Ta4CoSi (P4/mcc) / r2SCAN meta-GGA / E_form: -0.41 eV per atom
YMnNbO6 (Cm, No. 8) / r2SCAN meta-GGA / E_form: -2.90 eV per atom
PbTe2 (Pa-3, No. 205) / r2SCAN+rVV10 / E_form: -0.26 eV per atom
TiPt5Hg2 (P4/mmm, No. 123) / r2SCAN meta-GGA / E_form: -0.47 eV per atom
Y3InN4 (Pm-3m) / r2SCAN meta-GGA / E_form: -1.42 eV per atom
AlSnPO6 (P312, No. 149) / r2SCAN meta-GGA / E_form: -2.34 eV per atom
cadmium tin nitride (R-3m, No. 166) / r2SCAN+rVV10 / E_form: 0.14 eV per atom
Mg4W3Mo3O16 (P3m1) / r2SCAN meta-GGA / E_form: -2.43 eV per atom
La17Sc15O48 (P-1, No. 2) / r2SCAN meta-GGA / E_form: -3.80 eV per atom
Li4ZnP2 (Cc, No. 9) / r2SCAN+rVV10 / E_form: -0.72 eV per atom
calcium metatantalate (P-31m, No. 162) / r2SCAN meta-GGA / E_form: -3.24 eV per atom
tantalum monoboride (I4_1/amd, No. 141) / r2SCAN meta-GGA / E_form: -0.86 eV per atom
BeB2O4 (R-3, No. 148) / B3LYP / E_form: -2.74 eV per atom
calcium metavanadate (Cmme, No. 67) / r2SCAN+U / E_form: -2.67 eV per atom [measured: CaV2O6 (C2/m): formation enthalpy -2329 kJ/mol, or -2.682 eV/atom (298 K, Kubaschewski's thermochemical tables)]
Ti7Cd3C4 (R-3m) / r2SCAN meta-GGA / E_form: -0.70 eV per atom
HfIrSn (P-62c) / r2SCAN meta-GGA / E_form: -0.78 eV per atom
TiBeC (P6_3/mmc, No. 194) / r2SCAN meta-GGA / E_form: -0.63 eV per atom
BaLaGaTiO6 (F-43m, No. 216) / r2SCANh / E_form: -3.18 eV per atom
Fe3CoNi2 (P-3m1, No. 164) / r2SCAN meta-GGA / E_form: -0.04 eV per atom
Co4Al2O9 (P-3c1) / r2SCAN meta-GGA / E_form: -1.95 eV per atom
Be7GeN6 (C222, No. 21) / r2SCAN meta-GGA / E_form: -0.99 eV per atom
Li5Cu(PO4)2 (P2_1/m, No. 11) / r2SCAN+U / E_form: -2.44 eV per atom
KCuO (Cmcm) / r2SCAN+U / E_form: -1.13 eV per atom
AlBO3 (C2/c) / r2SCAN+U / E_form: -3.00 eV per atom
GST124 (C2/m, No. 12) / r2SCAN+rVV10 / E_form: -0.11 eV per atom [measured: GeSb2Te4 (phase not stated): formation enthalpy -92 kJ/mol]
KTaSe2 (P6_3/mmc, No. 194) / r2SCAN+rVV10 / E_form: -1.10 eV per atom
BaXeF8 (P422, No. 89) / r2SCAN+rVV10 / E_form: -1.82 eV per atom
ZrVGe (I4/mmm, No. 139) / r2SCAN meta-GGA / E_form: -0.76 eV per atom
CuGeSiAs3 (Cc, No. 9) / HSE06 hybrid DFT / E_form: -0.09 eV per atom
NbVB2C (R3m, No. 160) / r2SCAN meta-GGA / E_form: -0.64 eV per atom
GaPHI (P3m1, No. 156) / r2SCAN+rVV10 / E_form: -0.34 eV per atom
ZrMnCo4Ga2 (R-3m, No. 166) / r2SCAN meta-GGA / E_form: -0.29 eV per atom